crystal & symmetry & system & functional & result & experiment \\
\hline
Ca$_2$RuCoSn$_4$ & #38 & under biaxial strain of +0.5% in the (001) plane & DFT (r2SCAN) & a 7.460 angstrom; b 4.290 angstrom; c-axis lattice parameter 10.91 angstrom; calculated density 6.797 g/cc; avg. NN distance r$_{NN}$ 2.758 angstrom; shortest bond length from Ru to its first coordination sphere 2.731 angstrom & - \\
C$_{14}$H$_{14}$B$_2$N$_2$O$_{12}$Pt & #2 & at 6 GPa & r2SCAN+D3(BJ) & a 3.217 angstrom; b 9.625 angstrom; calculated density 2.853 g/cc; avg. NN distance r$_{NN}$ 1.146 angstrom; shortest bond length from C to its first coordination sphere 1.073 angstrom; longest center-to-vertex distance in the C coordination polyhedron 1.566 angstrom & - \\
AuCl$_3$ & #14 & - & HSE06+D3 & a 6.720 angstrom; b 11.24 angstrom; c-axis lattice parameter 6.657 angstrom; calculated density 4.418 g/cc; avg. NN distance r$_{NN}$ 2.267 angstrom; conventional unit-cell parameter β 114.9 deg & a = 6.57, b = 11.04, c = 6.44 Å (X-ray cell quoted from Acta Cryst. 11, on the paper's own axes), density = 4.7 g/cm³ \\
Sr$_2$TiPtO$_6$ & #225 & - & DFT (r2SCAN) & a 7.875 angstrom; calculated density 6.994 g/cc; avg. NN distance r$_{NN}$ 2.116 angstrom & - \\
Pt$_5$PdS$_{12}$ & #12 & uniaxial [100] strain of -0.8% & r2SCAN+D3(BJ) & a 6.071 angstrom; b 10.63 angstrom; c-axis lattice parameter 10.81 angstrom; calculated density 7.104 g/cc; avg. NN distance r$_{NN}$ 2.380 angstrom; shortest bond length from Pd to its first coordination sphere 2.383 angstrom & - \\
Co$_3$Au$_3$Sn$_2$ & #6 & uniaxial [010] strain of +2% & DFT (PBEsol) & a 5.240 angstrom; b 4.341 angstrom; c-axis lattice parameter 5.482 angstrom; calculated density 13.39 g/cc; avg. NN distance r$_{NN}$ 2.622 angstrom; shortest bond length from Co to its first coordination sphere 2.573 angstrom & - \\
NbW$_2$Al$_6$ & #21 & at 6 GPa & DFT (r2SCAN) & a 4.820 angstrom; b 8.347 angstrom; c-axis lattice parameter 6.753 angstrom; calculated density 7.608 g/cc; avg. NN distance r$_{NN}$ 2.616 angstrom; mean distance d$_{avg}$ of the 10 nearest atoms from the Nb site 2.745 angstrom & - \\
In$_4$Al$_2$N$_3$As$_3$ & #156 & - & DFT (r2SCAN) & a 3.790 angstrom; c-axis lattice parameter 18.96 angstrom; calculated density 5.491 g/cc; avg. NN distance r$_{NN}$ 2.218 angstrom & - \\
C7H11NO4 & P21 & at 1 GPa & r2SCAN+D3(BJ) & a 4.496 angstrom; b 14.41 angstrom; c-axis lattice parameter 5.336 angstrom; calculated density 1.680 g/cc; avg. NN distance r$_{NN}$ 1.086 angstrom; shortest bond length from N to its first coordination sphere 1.332 angstrom & - \\
NiAgPd$_2$In$_2$ & #156 & under biaxial strain of +2% in the (11-20) plane & DFT (r2SCAN) & a 4.539 angstrom; c-axis lattice parameter 5.679 angstrom; calculated density 10.18 g/cc; avg. NN distance r$_{NN}$ 2.692 angstrom; shortest bond length from Ag to its first coordination sphere 2.766 angstrom; longest center-to-vertex distance in the Ag coordination polyhedron 3.234 angstrom & - \\
Cr$_4$ZrSe$_8$ & #164 & - & DFT (PBEsol) & a 7.095 angstrom; c-axis lattice parameter 5.793 angstrom; calculated density 6.121 g/cc; avg. NN distance r$_{NN}$ 2.513 angstrom; shortest bond length from Zr to its first coordination sphere 2.675 angstrom; longest center-to-vertex distance in the Zr coordination polyhedron 2.896 angstrom & - \\
CdZn4S2Se3 & Imm2 & -2% biaxial strain in the (100) plane & hybrid DFT (HSE06) & a 4.065 angstrom; b 3.935 angstrom; c-axis lattice parameter 27.95 angstrom; calculated density 5.013 g/cc; avg. NN distance r$_{NN}$ 2.408 angstrom; shortest bond length from Se to its first coordination sphere 2.433 angstrom & - \\